formula  space group  case  method  remark  result  expt.
Al2Pt2Ba  P4/nmm  -  r2SCAN  -  lattice constant a 4.477 Å; lattice constant c 10.50 Å; density 9.178 g/cm³; mean distance to the nearest neighbour 2.733 Å; shortest distance between two atoms 2.534 Å  -
LaY2In3  P4/mmm  -  PBEsol  -  lattice constant a 3.745 Å; lattice constant c 11.46 Å; density 6.832 g/cm³; mean distance to the nearest neighbour 3.235 Å; mean distance from La to its 14 nearest neighbours 3.558 Å  -
InMgBr3  Pnma  -  HSE06  -  lattice constant a 9.777 Å; lattice constant b 3.971 Å; lattice constant c 15.72 Å; density 4.121 g/cm³; mean distance to the nearest neighbour 2.745 Å; shortest distance between two atoms 2.615 Å  a = 9.44, b = 3.954, c = 15.374 Å (diffraction, on the paper's own axes)
In4NP2As  Pm  Se_As defect, 1 out of 4  r2SCAN  -  lattice constant a 7.011 Å; lattice constant b 4.055 Å; lattice constant c 7.076 Å; mean distance from the doped site to its 4 nearest neighbours 2.702 Å; change in volume per atom 0.478 %  -
ScV2Ga4  I4/mmm  -  r2SCAN  -  lattice constant a 6.449 Å; lattice constant c 5.150 Å; density 6.602 g/cm³; mean distance to the nearest neighbour 2.594 Å; shortest distance between two atoms 2.566 Å  a = 6.432, c = 5.216 Å (experimental value quoted from Grin et al.)
Sc6SbAs3S2  P-1  Y_Sc defect (next to 3 As, 2 S and 1 Sb), 1 out of 18  r2SCAN  -  lattice constant a 3.875 Å; lattice constant b 7.777 Å; lattice constant c 8.672 Å; mean distance from the doped site to its 6 nearest neighbours 2.828 Å; change in volume per atom 1.118 %  -
fluorite-type NiSi2  -  Mg_Ni defect, 1 out of 16  r2SCAN  -  lattice constant a 5.436 Å; mean distance from the doped site to its 8 nearest neighbours 2.528 Å; change in volume per atom 3.180 %  -
CuKCs4O2Se  P4/mmm  -  r2SCAN  -  lattice constant a 5.944 Å; lattice constant c 8.771 Å  -
CrB-type NbB  -  Mg_Nb defect, 1 out of 14  r2SCAN  -  lattice constant a 3.308 Å; lattice constant b 8.759 Å; lattice constant c 3.154 Å; mean distance from the doped site to its 7 nearest neighbours 2.474 Å; change in volume per atom 0.053 %  -
ordered Cd0.25Hg0.375Zn0.375Te  P-4  Ga_Zn defect (site 2 of 2), 1 out of 6  r2SCAN  -  lattice constant a 6.470 Å; lattice constant c 12.64 Å; mean distance from the doped site to its 4 nearest neighbours 2.687 Å; change in volume per atom 1.137 %  -
Si5C  P-4m2  -  r2SCAN  -  lattice constant a 3.592 Å; lattice constant c 15.26 Å  -
ordered Sc0.5In0.25Al0.25N  Pmm2  C_N defect (site 1 of 8), dopant: C, 6.25%  r2SCAN  doubtful: the cells may differ in a second way, such as a distortion that only some of them made, so their differences needn't come from the stated change  lattice constant a 3.148 Å; lattice constant b 4.520 Å; lattice constant c 12.57 Å; mean distance from the doped site to its 6 nearest neighbours 2.211 Å; change in volume per atom 1.133 %  -